Simulation summary

| formula | symmetry | system | experiment | method | remark | theoretical smallest direct gap [eV] |
|---|---|---|---|---|---|---|
| reidite (ZrSiO<sub>4</sub>) | - | - | - | RPBE | - | 4.069 |
| fluorite-type SrF<sub>2</sub> | - | - | - | DFT-PBE | - | 6.889 |
| (11-20)-oriented AlGaO<sub>3</sub> surface | No. 161 | thickness t = 9.7 Å | AlGaO3 (alloy, R-3c): band gap 6.45 eV (film, XPS energy-loss onset) | HSE06@PBE | - | 4.122 |
| MgHf<sub>2</sub>O<sub>5</sub> | No. 63 | - | - | HSE06@PBE | - | 6.441 |
| α-PbO | No. 129 | ultrathin sheet, 4-layer slab | bulk PbO (P4/nmm): smallest direct gap 2.84 eV (300 K, optical absorption) | HSE06@PBE | - | 2.937 |
| (11-20)-oriented Li<sub>4</sub>PCl surface | No. 166 | thickness t = 10.5 Å | - | PBE0@PBE | - | 2.699 |
| YScInN3 | Imm2 | (100) surface, 10.0 Å film | - | PBE0 | - | 1.453 |
| CuPt-ordered In<sub>0.5</sub>Ga<sub>0.5</sub>As | - | - | In0.5Ga0.5As (alloy, F-43m): band gap 0.75 eV | DFT-HSE06 | - | 0.481 |
| (001)-oriented Ti<sub>5</sub>Te<sub>4</sub> surface | No. 87 | thickness t = 3.7 Å | - | optB88-vdW | doubtful: the gap is so narrow that the bands may be crossed or inverted | 0.170 |
| MgZn3O4 | Cm | (010) surface, 8.1 Å film | Mg0.25Zn0.75O (alloy, wurtzite, P63mc): band gap 3.8 eV (film, 300 K, optical absorption) | HSE06@PBE | - | 3.486 |
| (110)-oriented zincblende CdS surface | - | thickness t = 6.3 Å | bulk CdS (sphalerite, F-43m): band gap 2.42 eV (298 K) | PBE0@PBE | - | 3.332 |
| ordered W<sub>0.75</sub>Mo<sub>0.25</sub>S<sub>2</sub> | No. 8 | ultrathin sheet, 1L | W0.75Mo0.25S2 (alloy, P63/mmc): band gap 2.27 eV (1 layer, 300 K, scanning tunnelling spectroscopy) | PBE+D3(BJ) | - | 1.831 |
| WSTe | No. 8 | ultrathin sheet, 2-layer slab | - | r²SCAN+rVV10 | - | 1.125 |
| (0001)-oriented α-quartz SiO<sub>2</sub> surface | - | thickness t = 5.5 Å | bulk SiO2 (P42/mnm): optical gap 8.75 eV (single crystal, 290 K, optical absorption threshold) | HSE06@PBE | - | 5.391 |
| (11-20)-oriented ordered AlP<sub>0.6</sub>As<sub>0.4</sub> surface | No. 160 | thickness t = 5.9 Å | - | DFT-HSE06 | doubtful: the step to a band edge, which was taken from another method's bands, may not hold here | 0.991 |
| delta-GaSe | No. 186 | - | GaSe (P63mc): band gap 3.5 eV (film, 1 layer, 77 K, scanning tunnelling spectroscopy) | HSE06@PBE | - | 1.515 |
| Au<sub>2</sub>WS<sub>4</sub> | No. 111 | ultrathin sheet, 1L | - | HSE06@PBE | - | 2.007 |
| WMoS<sub>2</sub>Se<sub>2</sub> | No. 6 | ultrathin sheet, 2-layer slab | WMoS2Se2 (alloy, P63/mmc): optical gap 1.74 eV (nanostructure, UV-Vis absorbance) | r²SCAN+D3(BJ) | - | 1.563 |
| H2ZnO2 | P-3m1 | sheet, 3 layers | - | HSE06@PBE | - | 4.295 |
| (100)-oriented Cd<sub>2</sub>HgSSe<sub>2</sub> surface | No. 44 | thickness t = 6.4 Å | - | DFT-r2SCAN | - | 1.507 |
| Y<sub>2</sub>GeI<sub>2</sub> | No. 166 | ultrathin sheet, 1L | - | r²SCAN+rVV10 | - | 0.817 |
| (11-20)-oriented ordered Ga<sub>0.5</sub>Al<sub>0.5</sub>N surface | No. 166 | thickness t = 8.8 Å | - | DFT-PBEsol | - | 0.447 |
| (010)-oriented Ge<sub>4</sub>S<sub>2</sub>SeTe surface | No. 8 | thickness t = 9.9 Å | - | HSE06@PBE | - | 1.272 |
| Mg<sub>2</sub>ZnCl<sub>6</sub> | No. 12 | - | - | HSE06@PBE | - | 6.182 |